Calculated properties

PET-OMat-S (machine-learned potential) gives YCo3B2 [P6/mmm] (+1% biaxial strain parallel to (0001)) a ΔE vs. the undeformed cell of 1.508 meV per atom and an average of the two in-plane principal stresses (tension taken as positive) of 2.104 GPa.
LDA gives ordered HfS1.5Se0.5 [P3m1] ([0001], [11-20] shear strain component = +3.38%) (remark: doubtful) a conduction-band effective mass of 0.59 m_0.
r²SCAN+D3(BJ) gives InGa7Se7S [P3m1] a conduction-band effective mass of 0.16 m_0.
r²SCAN predicts that FePtCoNi [Pmmm] has a N(E) within ~0.2 eV of E_F of 0.503 states/eV per atom, a mean carrier speed at the Fermi energy of 4.512 10⁵ m/s, a spin polarization near E_F of -38.83 % and a maximum local spin moment of 3.184 Bohr magnetons.
PET-OMat-S (machine-learned potential) predicts that Nb2CN [R-3m] has a cell volume per atom of 11 Å^3/atom.
vdW-DF-cx predicts that yttrium disilicide [P6/mmm] has a cell volume per atom of 19 Å^3/atom. In experiments on it, the volume is 17.71 Å³/atom (diffraction).
PBEsol predicts that BaSrW2O8 [I-4] has a Debye temperature from elastic constants of 279.7 K.
LDA+U gives lithium iron(II) phosphate [R-3] (+3% biaxial strain parallel to (0001)) (remark: not the ground state) a magnetic moment per atom of 0.0 μB/atom. Measurements on unstrained LiFePO4 (orthorhombic olivine, Pnma) find a saturation moment per atom of 0.6286 μB (single crystal, in a saturating field, 5 K, pulsed-field magnetization).
PBE gives K2Sn2CS [P3m1] ([1-100], [0001] shear strain component = +2.25%) an average nearest-neighbor distance ⟨d_NN⟩ of 2.679 Å, a shortest bond length from C to its first coordination sphere of 2.281 Å and a maximum distance from C to its first-shell neighbors of 2.283 Å.
GLLB-SC predicts that lithium fluoride (remark: doubtful) has a harmonic average of the effective mass of holes over crystal directions of 2.823 m_0.
SevenNet-l3i5 (machine-learned potential) gives GeZrO4 [Cmmm] a bulk modulus K of 204 GPa. As measured, GeZrO4 (I41/a) has a bulk modulus of 238 GPa (high-pressure angle-dispersive powder X-ray diffraction).
PBE+D4 gives InAl2As3 [P3m1] a shear modulus (VRH average) of 34.89 GPa, a Young's modulus (Voigt–Reuss–Hill average) of 88.96 GPa, an elastic tensor component C11 of 118.7 GPa, an elastic tensor component C12 of 42.14 GPa and an elastic tensor component C13 of 35.26 GPa.
r²SCAN gives Pb3ZrHf2O9 [Pmm2] a conduction-band effective mass of 0.33 m_0.
PBE gives Li4TiS3O [Cmc2_1] a conduction-band effective mass of 3.02 m_0.
SevenNet-l3i5 (machine-learned potential) predicts that Hf6BiSb [P-6m2] has a cell volume per atom of 22 Å^3/atom.
PBE+D3(BJ) predicts that TiAsCl [P3m1] (+1% biaxial strain in the (0001) plane) has a cell volume per atom of 21 Å^3/atom.
GFN1-xTB (tight binding) predicts that ordered Sn0.125Si0.875 [P3m1] (-1% biaxial strain parallel to (0001)) has a N(E) within ~0.2 eV of E_F of 0.098 states/eV per atom, a ΔE vs. the undeformed cell of 2.570 meV per atom and an average of the two in-plane principal stresses (tension taken as positive) of -1.597 GPa.
PBEsol predicts that Ti2Nb3VN6 [P3m1] (+3% biaxial (0001) strain at constant perpendicular cell length) has an average nearest-neighbor distance ⟨d_NN⟩ of 2.166 Å, a shortest bond length from V to its first coordination sphere of 2.115 Å and a maximum distance from V to its first-shell neighbors of 2.133 Å.
PBE predicts that TiMoN2 [P63/mmc] has a cell volume per atom of 10 Å^3/atom.
PET-OMAD-S (machine-learned potential) predicts that Na6SiWO8 [P2] (+0.5% biaxial strain parallel to (100)) has a cell volume per atom of 12 Å^3/atom.
SevenNet-l3i5 (machine-learned potential) gives Mg2CdZnO4 [Pm] a shear modulus (VRH average) of 36.21 GPa, a Young's modulus (Voigt–Reuss–Hill average) of 97.84 GPa, a polycrystalline Poisson's ratio ν (Hill average) of 0.351, an isotropic aggregate V_P of 5.920 km/s, a shear sound speed (polycrystalline) of 2.837 km/s and a Debye temperature from elastic constants of 399.9 K.
vdW-DF-cx gives Mg3La [Fm-3m] a N(E) within ~0.2 eV of E_F of 0.507 states/eV per atom and a mean carrier speed at the Fermi energy of 5.533 10⁵ m/s.
LDA gives TlAlPAs [P3m1] (remark: without LO-TO splitting) an ω_max(Γ) of 381 1/cm.
r²SCAN predicts that Sb3Al3P5As [Pmm2] has a N(E) within ~0.4 eV of E_F of 0.354 states/eV per atom.